Simulation summary

1. Mn2Ti4O (Fd-3m, #227): r2SCAN meta-GGA volume per atom 13.4 Å³/atom
2. ReB2-type RuB2: r2SCAN meta-GGA volume per atom 8.9 Å³/atom; vs expt.: RuB2 (Pmmn): volume = 8.97 Å³/atom (diffraction)
3. VCaO3F (P2_1/m, #11): r2SCAN meta-GGA volume per atom 12.0 Å³/atom
4. RuZnCu2O4 (C2/c, #15): r2SCAN meta-GGA volume per atom 11.5 Å³/atom
5. HfSn2O6 (Cmmm): r²SCAN+rVV10 volume per atom 12.2 Å³/atom
6. In4CuSr (Cmcm, #63), ISPIN = 1: r2SCAN meta-GGA volume per atom 24.3 Å³/atom
7. Nb3N2 (P-31m): r2SCAN meta-GGA volume per atom 12.4 Å³/atom
8. Ru3Co (R-3m, #166): r2SCAN meta-GGA volume per atom 13.0 Å³/atom
9. Zn2SiO4 (I-42d): HSE06 hybrid DFT volume per atom 11.4 Å³/atom; vs expt.: Zn2SiO4 (R-3): volume = 12.42 Å³/atom (diffraction)
10. WRuO4 (P2_12_12, #18): r²SCAN+rVV10 volume per atom 10.4 Å³/atom
11. NiCu2F8 (Pbcn, #60): r²SCAN+U volume per atom 10.6 Å³/atom
12. Al6Rh4MnLi (P-3m1, #164): r2SCAN meta-GGA volume per atom 13.4 Å³/atom
13. Cs8CrO5N9F (P1, #1): r²SCAN+rVV10 volume per atom 23.5 Å³/atom
14. NiCu3O4 (P-1, #2): r²SCAN+U volume per atom 10.1 Å³/atom
15. Al7CrTi24 (P-6m2, #187): r2SCAN meta-GGA volume per atom 16.6 Å³/atom
16. GaRuMn3Sb5 (P3m1, #156): r²SCAN+rVV10 volume per atom 22.1 Å³/atom